hybrid DFT (HSE06) gives gallium substituting for arsenic in tetragonal Pd5ScAs (P4/mmm, #123) (on 1 of 4 sublattice sites) a density of states within about 0.4 eV of the Fermi level of 0.157 states/eV per atom.
hybrid DFT (HSE06) gives a (10-10)-oriented surface of hexagonal SnIrCa (P-62m, #189) (6.2 Å thick film) (remark: doubtful: it includes the strain energy of another functional's geometry) a surface energy of 1.10 J/m2.
DFT (PBEsol) gives Sr3PtAl3Sn2 (P-62m) a formation energy of -0.59 eV/atom.
DFT (r2SCAN) predicts that orthorhombic BiCu4Ag2AsSe8 (Amm2, #38) has a formation energy of -0.17 eV/atom.
PET-OMAD-S (machine-learned potential) gives Au6Ag2In (C2/m) a lowest optical phonon at the zone centre (negative if imaginary) of 46.17 cm⁻¹.
HISS predicts that the (11-20) surface of ZrCuSn (P63mc) (4.4 Å film) has a work function of 4.19 eV.
hybrid DFT (HSE06) gives a (100)-oriented surface of tetragonal AlMoHf6 (I4/mmm, #139) (6.8 Å thick film) (remark: doubtful: it includes the strain energy of another functional's geometry) a surface energy of 1.88 J/m2.
hybrid DFT (HSE06) predicts that cubic ZnCu2Zr (Fm-3m, #225) has a calculated band gap of 0.00 eV.
DFT (r2SCAN) gives the (11-20) surface of TlMnSbI6 (P312) (15.0 Å film) a largest spin moment on one atom of 4.617 μB.
r2SCAN+SOC gives tellurium substituting for phosphorus (6-fold site) in rhombohedral HfSrP2 (R3m, #160) (on 1 of 14 sublattice sites) (remark: doubtful: it includes the strain energy of another functional's geometry) a substitution energy of 0.36 eV.
vdW-DF3-opt1 gives a (100)-oriented surface of orthorhombic Zn2MgO3 (Pmn2_1, #31) (9.7 Å thick film) a calculated band gap of 1.60 eV. In the lab, Zn2MgO3 (alloy, P63mc) shows a band gap of 3.99 eV (film, optical transmission).
rev-vdW-DF2 predicts that In3GaAl2N6 (R3) has a calculated widest gap near the Fermi level of 0.804 eV and a calculated gap between filled and empty levels of 0.804 eV.